Simulation summary

Formula; Space group; Case; Method; Remark; Result; measured
ordered In0.25Ga0.5Al0.25Sb; Pmm2, #25; -; DFT-PBEsol; -; "a 4.404 Å; b 4.408 Å; unit cell dimension c 12.44 Å; crystallographic density D_x 5.283 g/cc; mean distance to the closest neighbouring atom 2.680 Å; min. Sb–1NN distance 2.659 Å"; -
Ca6Mn5O15; R32, #155; -; DFT-r2SCAN; -; maximum site-projected spin moment 3.690 μ_B; -
Al3Te4; Fd-3m, #227; same cell size and shape as In3Te4; DFT-r2SCAN; -; lowest optical-branch frequency at the BZ center (negative for an imaginary mode) 48.11 cm-1; -
WNbO4; Cmmm, #65; -; DFT-PBEsol; -; lowest optical-branch frequency at the BZ center (negative for an imaginary mode) 144.9 cm-1; -
SrMn4Ga12; Im-3m, #229; -; DFT-PBE; -; formation energy 0.0 eV atom⁻¹; -
K3GdP2O8; P21/m, #11; -; PBE+U; -; "a 7.547 Å; b 5.727 Å; unit cell dimension c 9.541 Å; conventional unit cell angle β 91.10 deg"; a = 7.416, b = 5.625, c = 9.435 Å (295 K, powder X-ray diffraction, on the paper's own axes)
orthorhombic zinc germanium nitride; Pna21, #33; -; DFT-r2SCAN; -; calculated energy gap 2.3 eV; band gap 3.3 eV (orthorhombic, direct)
WMoTe4; -; sheet, +0.8% biaxial strain in its plane; RPBE; -; m_h* (harmonic average over directions) 0.492 m0; -
RbCdBr3; P63mc; -; DFT-r2SCAN; doubtful; m_h* (harmonic average over directions) 0.970 m0; -
ordered In0.25Ga0.75; P63/mmc, #194; -; PET-OMAD-S (machine-learned potential); -; formation energy 0.1 eV atom⁻¹; -
ordered Mg0.5Cd1.5CuO3; P3m1, #156; -; SevenNet-l3i5 (machine-learned potential); -; formation energy -1.1 eV atom⁻¹; -
GePbCSn; P-4m2, #115; -; PET-OMat-S (machine-learned potential); -; formation energy 0.8 eV atom⁻¹; -